First-principles data

crystal & space group & system & functional & remark & result & experiment \\
\hline
C$_{16}$H$_{8}$F$_{6}$O$_{6}$S$_{2}$ & P-1 & under 0.5 GPa pressure & r²SCAN+D3(BJ) & doubtful & harmonic mean of the directional hole effective masses 2.533 m0 & - \\
ordered Rb$_{0.5}$Na$_{0.5}$PbSb$_{0.25}$As$_{0.75}$ & Cm & (001)-plane biaxial strain: +2% & r2SCAN meta-GGA & - & harmonic mean of the directional hole effective masses 0.409 m0; total energy per atom referenced to zero strain 3.592 meV per atom; mean in-plane stress (negative in compression) 0.832 GPa & - \\
PbTi$_{2}$SiO$_{6}$ & Fm-3m & under 8 GPa pressure & rMS-RPBEl & - & harmonic mean of the directional hole effective masses 0.380 m0 & - \\
In$_{4}$Ga$_{2}$AlP$_{7}$ & R3m & - & SCAN+rVV10 & - & harmonic mean of the directional hole effective masses 0.215 m0 & - \\
HfW2S8 & P-3m1 & - & DFT-LDA & - & harmonic mean of the directional hole effective masses 0.594 m0 & - \\
Mg$_{2}$AsN$_{3}$ & Cmce & - & r2SCAN meta-GGA & - & harmonic mean of the directional hole effective masses 0.989 m0 & - \\
Hg2Pb3S4Se & I-4m2 & - & r2SCAN meta-GGA & - & harmonic mean of the directional hole effective masses 0.660 m0 & - \\
K4Au2PBi & Amm2 & -1% uniaxial strain along [100] & GGA-PBEsol & doubtful & harmonic mean of the directional hole effective masses 1.184 m0 & - \\
TiSi$_{3}$O$_{8}$ & P2/m & (001)-plane biaxial strain: +1% & optB86b-vdW & - & harmonic mean of the directional hole effective masses 1.530 m0 & - \\
C18H16S2 & P21/c & at 4.5 GPa & PBEsol+D3 & doubtful & harmonic mean of the directional hole effective masses 2.497 m0 & - \\
BeHgGe2P4 & I-4 & - & r2SCAN meta-GGA & - & harmonic mean of the directional hole effective masses 0.214 m0 & - \\
Sr$_{2}$BiSbO$_{6}$ & R-3 & - & r2SCAN meta-GGA & - & harmonic mean of the directional hole effective masses 1.050 m0 & - \\
SiCl$_{2}$F$_{3}$Br & Cmce & under 0.5 GPa pressure & rVV10 & - & harmonic mean of the directional hole effective masses 2.318 m0 & - \\
BaSrO4 & C2/m & at 12 GPa & TASK & - & harmonic mean of the directional hole effective masses 2.571 m0 & - \\
chalcopyrite silver gallium ditelluride & - & uniaxially strained by -0.5% along [110] & GGA-PBEsol & doubtful: the gap is so narrow that the bands may be inverted & harmonic mean of the directional hole effective masses 0.078 m0 & - \\
caesium silver bismuth bromide double perovskite & - & under 4.5 GPa pressure & GGA-PBEsol & - & harmonic mean of the directional hole effective masses 0.277 m0 & - \\
Cd3Hg2S5 & Imm2 & +1.5% biaxial strain in the (001) plane, other dimensions held & GGA-PBEsol & doubtful: the gap is so narrow that the bands may be inverted & harmonic mean of the directional hole effective masses 0.112 m0 & - \\
KLaZrSnO6 & P-421m & - & r2SCAN meta-GGA & - & harmonic mean of the directional hole effective masses 1.397 m0; relative energy vs. I-4 ordering 4.979 meV per atom & - \\
SrCaMgPAs & Cmc2$_{1}$ & - & PBEsol+D3(BJ) & - & harmonic mean of the directional hole effective masses 0.528 m0 & - \\
MgAl$_{2}$GeO$_{6}$ & R-3 & - & TASK & - & harmonic mean of the directional hole effective masses 2.422 m0; median of the energy distribution of optical transitions 15.36 eV & - \\
Cd3BeSSe3 & P3m1 & - & WC & - & harmonic mean of the directional hole effective masses 0.239 m0 & - \\
montroydite (mercury monoxide) & Pnma & uniaxially strained by +0.75% along [100] & r²SCAN+rVV10 & - & harmonic mean of the directional hole effective masses 1.219 m0; total energy per atom referenced to zero strain 0.255 meV per atom; uniaxial stress (tension positive) 0.664 GPa & - \\
NaLiTiTeO$_{6}$ & R3 & - & WC & - & harmonic mean of the directional hole effective masses 3.729 m0 & - \\
Cu$_{2}$SiSeS$_{2}$ & Cc & - & GGA-PBEsol & - & harmonic mean of the directional hole effective masses 0.382 m0; Hill shear modulus 36.09 GPa; modulus of elasticity (Hill average) 95.17 GPa; ν (Hill average) 0.318; polycrystalline longitudinal elastic wave velocity v$_{l}$ 5.436 km/s & - \\
titanium trisulphide (TiS$_{3}$) & P2$_{1}$/m & shear strain of +4.5% between the [010] and [001] directions & rev-vdW-DF2 & doubtful: the gap is so narrow that the bands may be inverted & harmonic mean of the directional hole effective masses 0.683 m0 & unstrained TiS3 (P21/m): hole mass = 0.95 m_e (along b, nano-ARPES) \\
Rb$_{3}$K$_{2}$AgSb$_{2}$ & R-3m & - & r2SCAN meta-GGA & doubtful & harmonic mean of the directional hole effective masses 1.060 m0 & - \\
C13H10N4O5 & C2 & - & DFT-LDA & doubtful & harmonic mean of the directional hole effective masses 3.507 m0 & - \\
zircon-type yttrium vanadate & - & - & r2SCAN meta-GGA & - & harmonic mean of the directional hole effective masses 4.209 m0 & - \\
Sc3InGaN5 & Imm2 & -4.5% biaxial strain in the (001) plane & mBJ & - & harmonic mean of the directional hole effective masses 0.533 m0 & - \\
Pb$_{2}$ZnSn$_{3}$S$_{6}$ & C2/m & - & r2SCAN meta-GGA & doubtful & harmonic mean of the directional hole effective masses 0.347 m0 & - \\
Na$_{2}$Bi$_{2}$O$_{2}$SSe & Cm & - & r2SCAN meta-GGA & - & harmonic mean of the directional hole effective masses 1.105 m0; relative energy vs. P4mm ordering 0.555 meV per atom & - \\
zirconium trisulphide (ZrS$_{3}$) & P2$_{1}$/m & shear strain of +2.25% between the [001] and [010] directions & r2SCAN meta-GGA & - & harmonic mean of the directional hole effective masses 0.735 m0 & unstrained ZrS3 (P21/m): hole mass = 0.87 m_e (along b, nano-ARPES) \\